Within r2SCAN+rVV10, CuBi2KS4 [Cmcm] is found to have a cell volume per atom of 24.0 Å3/atom. In the lab, CuBi2KS4 (Cmc21) shows a volume of 24.71 Å³/atom (diffraction). Within DFT-r2SCAN, TaNbN [P31m] is found to have a cell volume per atom of 13.4 Å3/atom. Within DFT-r2SCAN, RaBaPb2O6 [Imm2] is found to have a cell volume per atom of 16.1 Å3/atom. CaNiO2Cl [Cmcm] was studied in r2SCAN+U, where its cell volume per atom equals 16.0 Å3/atom. Within r2SCAN+rVV10, AlDy3C [Pm-3m] is found to have a cell volume per atom of 22.9 Å3/atom. Within r2SCAN+rVV10, Nb2MnTeS3 [Cc] is found to have a cell volume per atom of 19.5 Å3/atom. VCsOF3 [P4mm] was studied in r2SCAN+rVV10, where its cell volume per atom equals 16.4 Å3/atom. In experiments on VCsOF3 (Pbam), the volume is 17.16 Å³/atom (150 K, diffraction). Within r2SCAN+U, SnMnCs2Cl6 [Fm-3m] is found to have a cell volume per atom of 30.5 Å3/atom. SnZrNi2 [Fm-3m] was studied in r2SCAN+rVV10, where its cell volume per atom equals 15.2 Å3/atom. Measurements on SnZrNi2 (Fm-3m) find a volume of 15.45 Å³/atom (diffraction). Within DFT-r2SCAN, CsMg4Sn2 [R-3m] is found to have a cell volume per atom of 31.1 Å3/atom. Within DFT-r2SCAN, Al3Ni2Ca [P6/mmm] is found to have a cell volume per atom of 16.1 Å3/atom. Within r2SCAN+U, CuMnCrO4 [Imma] is found to have a cell volume per atom of 10.3 Å3/atom. Within DFT-PBE, Co5Nb4Sb5 [I-4] is found to have a cell volume per atom of 18.5 Å3/atom. Within r2SCAN+rVV10, LiBF4 [P4/n] is found to have a cell volume per atom of 12.0 Å3/atom. As measured, LiBF4 (P3121) has a volume of 12.67 Å³/atom (200 K, diffraction). K2TeO3 [P-3] was studied in r2SCAN+rVV10, where its cell volume per atom equals 19.5 Å3/atom. Measurements on it find a volume of 20.11 Å³/atom (diffraction). Within DFT-PBE, Si [C222_1] (treated as non-magnetic) is found to have a cell volume per atom of 18.0 Å3/atom. As measured, Si (Fd-3m) has a volume of 20.02 Å³/atom (diffraction). Zn5Au3Ir [I4mm] was studied in DFT-r2SCAN, where its cell volume per atom equals 14.9 Å3/atom. MoCuK2F6 [P-3m1] was studied in r2SCAN+U, where its cell volume per atom equals 15.9 Å3/atom. RuTh2Si3 [Fmmm] was studied in DFT-r2SCAN, where its cell volume per atom equals 20.6 Å3/atom. Within DFT-PBE, TiK2S3 [Cmc2_1] is found to have a cell volume per atom of 27.3 Å3/atom. Within DFT-PBE, LiCa [Pm-3m] is found to have a cell volume per atom of 31.4 Å3/atom. V2Nb2O7F5 [P1] was studied in r2SCAN+rVV10, where its cell volume per atom equals 13.4 Å3/atom. Ba2CoTi2O7 [P-421m] was studied in r2SCAN+U, where its cell volume per atom equals 17.1 Å3/atom. Pb2NiLu2 [C2/m] was studied in DFT-r2SCAN, where its cell volume per atom equals 23.1 Å3/atom.